[BEEF-vdW] ordered Sc₀.₆₂₅Al₀.₃₇₅N in #71 (remark: doubtful: it includes the strain energy of another functional's geometry): formation enthalpy = -1.50 eV atom⁻¹
[r²SCAN] GeSeSnTe in #99, pressure: 4.5 GPa: atomic volume = 25.8 Å³ per atom
[PBEsol] Ge₆PbSi in #82, ε_biax = +2% in the (001) plane: density of states within about 0.2 eV of the Fermi energy = 0.044 states/eV per atom, E(ε) − E(0) = 6.213 meV/atom, mean biaxial stress (tension positive) = 1.955 GPa
[PET-OMat-S (machine-learned potential)] CNNb₂Ru₂ in #6 (remark: without LO-TO splitting): top zone-centre optical mode = 589 cm^-1
[PBE0] ordered In₀.₄Al₀.₆P in #119, pressure: 1 GPa (remark: without LO-TO splitting): top zone-centre optical mode = 464 cm^-1
[PBEsol] BCHf₂ in #38: bulk modulus B_0 = 220 GPa
[r²SCAN] ordered CdS₀.₇₅Se₀.₂₅ in #160: lowest zone-center optical phonon frequency (negative if imaginary) = 29.50 cm^-1, average κ_L at room temperature = 8.218 W m-1 K-1, in-plane (⊥ c) lattice thermal conductivity at room temperature = 8.918 W m-1 K-1, isotopically pure lattice thermal conductivity κ_pure at room temperature, averaged over x, y and z = 8.479 W m-1 K-1
[PBEsol] Cs₂FI₃V in #71: density of states within about 0.2 eV of the Fermi energy = 0.408 states/eV per atom, degree of spin polarisation around E_F = 100 %, highest spin magnetic moment among all atomic sites = 2.325 μB
[SOGGA] Hf₂In₆LaZn₃ in #12: formation enthalpy = -0.25 eV atom⁻¹
[r²SCAN] Ti2NiAu in P4mm: density of states within about 0.2 eV of the Fermi energy = 0.699 states/eV per atom, average electron speed at the Fermi level = 3.057 10⁵ m/s
[PBEsol] In3GaAlP5 in Imm2: calculated band-gap energy = 1.08 eV
[HSE06] CuPS₃ in #136, +2.4% [001] uniaxial strain: calculated smallest valence-to-conduction band gap at the same k-point = 2.394 eV; vs experiment: unstrained CuPS3 (P42/mnm): band gap = 2.2 eV (298 K, UV-vis diffuse reflectance)